How well do first-principles methods describe C14H16N14Zn (C2/m)?

Volume. Calculations give 10.47 Å³/atom with r2SCAN+rVV10. Measurements give 10.85 Å³/atom (293 K, diffraction).